{"formula": "Hg1 Li2 Mg1 N2", "sg": "R3m", "xc": "PET-OMat-S (machine-learned potential)", "remark": "without LO-TO splitting", "highest phonon wavenumber at q = 0 (without LO–TO splitting) [cm⁻¹]": 518}
{"formula": "Ra1 S2", "sg": "C2/c", "xc": "DD-r2SCANH", "calculated band gap [eV]": 3.7}
{"formula": "Mo1 Ni5", "sg": "Cmmm", "case": "at 4 GPa", "xc": "DFT-r2SCAN", "first-shell Mo bond distance (max.) [angstrom]": 2.512, "relative volume variation [%]": -1.598}
{"formula": "RhIr7", "sg": "Fm-3m", "xc": "PET-OMat-S (machine-learned potential)", "bulk modulus B_0 [GPa]": 323}
{"formula": "Pb3SnSeTe3", "sg": "P4/mmm", "case": "+3% biaxial strain in the (001) plane", "xc": "PET-OMat-S (machine-learned potential)", "lowest zone-centre optic mode frequency (negative when imaginary) [cm⁻¹]": -63.88}
{"formula": "Ba3 O1 S2", "sg": "P-3m1", "case": "+2.4% uniaxial strain along [1-100], other dimensions held", "xc": "DFT-PBEsol", "remark": "without LO-TO splitting", "highest phonon wavenumber at q = 0 (without LO–TO splitting) [cm⁻¹]": 287}
{"formula": "ordered Cd0.5Zn0.5S", "sg": "R3m", "xc": "DFT-r2SCAN", "remark": "without LO-TO splitting", "highest phonon wavenumber at q = 0 (without LO–TO splitting) [cm⁻¹]": 338}
{"formula": "WC-type ZrSe", "xc": "DFT-HSE06", "cell volume per atom [Å³/atom]": 20}
{"formula": "Al3 Ge1", "sg": "Pm-3m", "xc": "DFT-PBEsol", "room-temperature resistivity [uOhm cm]": 7}
{"formula": "B2 Cd1 O4", "sg": "Cccm", "case": "+1.6% uniaxial strain along [100], other dimensions held", "xc": "r2SCAN+D3(BJ)-ATM", "energy relative to the unstrained structure [meV per atom]": 3.605, "tension-positive uniaxial stress [GPa]": 7.709}
{"formula": "In5N2PAs2", "sg": "R3m", "xc": "DFT-PBEsol", "calculated band gap [eV]": 0.0}
{"formula": "Ca6 Ge1 O2 Si1", "sg": "Imm2", "case": "at 2 GPa", "xc": "r2SCAN+SOC", "calculated minimum direct energy gap [eV]": 0.255, "measured": "Ca6 Ge1 O2 Si1 (alloy, Pnma) at ambient pressure: band gap 0.84 eV (diffuse reflectance)"}
{"formula": "Ga6 Nd1 Pd1", "sg": "P4/mmm", "xc": "HSEsol", "D(E) averaged from about 0.2 eV below to about 0.2 eV above E_F [states/eV per atom]": 0.504, "spin polarization P close to the Fermi level [%]": 48.21, "maximum local spin moment [μ_B]": 3.492}
{"formula": "Sc2InAlN4", "sg": "Pm", "case": "+1% uniaxial strain along [010]", "xc": "DFT-r2SCAN", "lattice parameter along the a axis [angstrom]": 5.198, "lattice constant b [angstrom]": 3.466, "length of lattice vector c [angstrom]": 5.997, "D_calc [g/cm3]": 4.423, "average distance from each atom to its closest neighbor [angstrom]": 2.002, "d_min(N–first shell) [angstrom]": 1.883}
{"formula": "Tl2Ga2AlSb5", "sg": "R3m", "xc": "PET-OMAD-S (machine-learned potential)", "lowest zone-centre optic mode frequency (negative when imaginary) [cm⁻¹]": 18.98}
{"formula": "C2 Ge3 Mo4 Si1 Sr2", "sg": "I4mm", "xc": "DFT-r2SCAN", "cell volume per atom [Å³/atom]": 17}
{"formula": "Bi2 Sc3 Se1", "sg": "Immm", "xc": "AM05", "ΔE_f [eV atom⁻¹]": -1.0}
{"formula": "ScAsS3Se", "sg": "P1", "xc": "DFT-PBEsol", "cell volume per atom [Å³/atom]": 24}
{"formula": "Ni1 Si1 Ta1", "sg": "F-43m", "case": "-2% biaxial strain in the (001) plane", "xc": "DFT-PBEsol", "basal-plane ρλ [10⁻¹⁶ Ω m²]": 8.851, "c-axis resistivity–mean free path product [10⁻¹⁶ Ω m²]": 9.974, "energy relative to the unstrained structure [meV per atom]": 11.48, "average in-plane normal stress (+ tensile, − compressive) [GPa]": -6.401}
{"formula": "RbNa2P", "sg": "R-3m", "xc": "CAM-B3LYP", "calculated minimum direct energy gap [eV]": 3.108}
{"formula": "Cd1 Co6 In2 Sc3", "sg": "C2/m", "xc": "PET-OMat-S (machine-learned potential)", "remark": "without LO-TO splitting", "highest phonon wavenumber at q = 0 (without LO–TO splitting) [cm⁻¹]": 252}
{"formula": "P2 Ru2 Ti1", "sg": "I4/mmm", "xc": "TM", "cell volume per atom [Å³/atom]": 14}
{"formula": "ordered Ga0.8Al0.2", "sg": "C2/m", "xc": "DFT-HSE06", "lowest zone-centre optic mode frequency (negative when imaginary) [cm⁻¹]": 75.68}
{"formula": "Cd5Sn3Se8", "sg": "R-3m", "case": "+1.5% biaxial strain in the (0001) plane", "xc": "DFT (LDA)", "cell volume per atom [Å³/atom]": 24}